Simulation summary

At the revPBE+D3(BJ) level, akimotoite (MgO3Si) (space group #148) (remark: doubtful: the cell isn't fully relaxed) shows an atomic volume of 8.9 Å³ per atom. As measured, it has a volume of 8.75 Å³/atom (diffraction). At the r²SCAN+rVV10 level, a (100)-oriented surface of indium gallium sulfide (InGaS3) (space group #12) (slab thickness = 8.0 Å) shows an EA of 5.13 eV. According to PBE, a (010)-oriented surface of hafnium zirconium nitride (HfZrN2) (space group #12) (slab thickness = 4.8 Å) has a N(E) within ~0.2 eV of EF of 0.661 states/eV per atom. At the PET-MAD-S 1.6 (machine-learned potential) level, S substituting for N (next to 1 Al and 5 Sc) in Sc3AlN4 (space group Cmmm) (1 in 16) shows a ΔE_sub of 1.72 eV. At the WC level, a neutral vacant germanium site (Va_{Ge}) (site 2 of 3) in Ge3Si (space group #166) (32-atom supercell under +1% (0001) biaxial strain ({111} of the parent cubic lattice)) shows a calculated ε(lowest unoccupied) − ε(highest occupied) of 0.000 eV. According to LDA, bcc Cr has a N(E) within ~0.2 eV of EF of 0.701 states/eV per atom and a Fermi-surface average of vF of 5.388 10⁵ m/s. At the B3LYP level, a (100)-oriented surface of hafnium titanium oxide (HfTiO4) (space group #12) (slab thickness = 12.2 Å) shows a valence band maximum below the vacuum level of 6.80 eV. At the PBEsol level, a (110)-oriented surface of Ag (slab thickness = 8.8 Å) (remark: doubtful: it includes the strain energy of another functional's geometry) shows a γ_surf of 1.19 J m⁻². Experiment gives Ag (Fm-3m) a mean surface energy of 1.14 J/m² (crystal-vapour).